| Formula | Symmetry | System | Method | Remark | Highest zone-center phonon frequency [cm⁻¹] | experiment |
|---|---|---|---|---|---|---|
| LiH | Fm-3m | -2% biaxial strain in the (111) plane | DFT (PBEsol) | without LO-TO splitting | 669 | unstrained LiH (Fm-3m): highest zone-centre phonon = 590.4 cm⁻¹ (zone-centre TO phonon) |
| InAl2GaS6 | #8 | - | SevenNet-0 (machine-learned potential) | doubtful: it relaxed to a cell whose proportions differ from the given one's by over 8%; without LO-TO splitting | 446 | - |
| TiS2 | P-3m1 | +3% biaxial strain in the (0001) plane | GFN1-xTB (tight binding) | doubtful: it relaxed to a cell whose proportions differ from the given one's by over 8%; without LO-TO splitting | 301 | - |
| SnSrTi2O6 | #38 | - | SevenNet-l3i5 (machine-learned potential) | without LO-TO splitting | 662 | - |
| Ga3AlN4 | P3m1 | +1% biaxial strain in the (0001) plane | DFT (PBEsol) | without LO-TO splitting | 747 | - |
| C | #227 | -3% uniaxial strain along [001], other dimensions held | DFT (PBE) | without LO-TO splitting | 1345 | unstrained C (diamond, Fd-3m): highest zone-centre phonon = 1332 cm⁻¹ (single crystal, Raman) |
| rock-salt LaP | - | +1.2% biaxial strain in the (001) plane | PET-OMat-S (machine-learned potential) | without LO-TO splitting | 159 | - |
| rock-salt NbC | Fm-3m | - | DFT (r2SCAN) | without LO-TO splitting | 513 | zone-centre TO phonon = 17 THz (zone-centre optical mode, TO and LO not distinguished) |
| CsCl-type PtAl | - | - | WC | without LO-TO splitting | 220 | - |
| Pb4Ga | #139 | - | DFT (PBE) | without LO-TO splitting | 63 | - |
| HgCd5Se2Te4 | P3m1 | - | PET-OMat-S (machine-learned potential) | without LO-TO splitting | 176 | - |
| α-Ti | #194 | +1% biaxial strain in the (0001) plane | MEAM (force field) | without LO-TO splitting | 255 | - |
| Pb2SeTe | R-3m | +1% biaxial strain in the (0001) plane | DFT (PBE) | without LO-TO splitting | 116 | - |
| trigonal Te | P3121 | - | PET-OMat-S (machine-learned potential) | without LO-TO splitting | 132 | highest zone-centre phonon = 141 cm⁻¹ (Raman at room temperature) |
| BiRuO3 | #161 | - | MACE-MPA-0 (machine-learned potential) | without LO-TO splitting | 466 | - |
| orthorhombic BaI2 | Pnma | +2.25% uniaxial strain along [100], other dimensions held | DFT (PBE) | without LO-TO splitting | 97 | - |
| Sb2Se2Te | #166 | +2% biaxial strain in the (0001) plane | PBE+D3(BJ) | without LO-TO splitting | 184 | - |
| hcp Ta | - | - | DFT (r2SCAN) | without LO-TO splitting | 192 | - |
| BaSrZrTiO6 | Pmm2 | - | DFT (PBEsol) | without LO-TO splitting | 779 | - |
| TiNiTl | #189 | - | SevenNet-0 (machine-learned potential) | doubtful: it relaxed to a cell whose proportions differ from the given one's by over 8%; without LO-TO splitting | 210 | - |
| beta-SnS | Cmcm | +1.6% uniaxial strain along [001], other dimensions held | rev-vdW-DF2 | without LO-TO splitting | 235 | - |
| Cd2Ga3Al3 | #115 | - | PET-MAD-S 1.6 (machine-learned potential) | without LO-TO splitting | 219 | - |
| Ba2AgSb | #225 | +3% biaxial strain in the (001) plane, other dimensions held | SevenNet-l3i5 (machine-learned potential) | without LO-TO splitting | 71 | - |
| orthorhombic tridymite (SiO2) | #20 | - | non-SCC DFTB (tight binding) | without LO-TO splitting | 1241 | SiO2 (rutile (stishovite), P42/mnm): highest zone-centre phonon = 967 cm⁻¹ (Raman scattering) |
| TaPbSe2 | P-6m2 | - | rev-vdW-DF2 | without LO-TO splitting | 271 | - |
| HfRuN2 | #164 | - | PET-OMat-S (machine-learned potential) | without LO-TO splitting | 427 | - |
| InAlN2 | #156 | +0.75% uniaxial strain along [1-100] | DFT (PBEsol) | without LO-TO splitting | 704 | - |
| SrLaInO4 | #107 | - | DFT (PBEsol) | without LO-TO splitting | 704 | - |
| Cu2ZnGeTe4 | I-42m | -1.5% uniaxial strain along [001] | DFT (PBEsol) | without LO-TO splitting | 221 | - |
| BeNi | Pm-3m | - | revTPSS | without LO-TO splitting | 517 | - |
| SrPbTi2O6 | #121 | - | SevenNet-0 (machine-learned potential) | without LO-TO splitting | 774 | - |
| Mn6Pt5Co | Pmmm | - | PET-OMat-S (machine-learned potential) | without LO-TO splitting | 273 | - |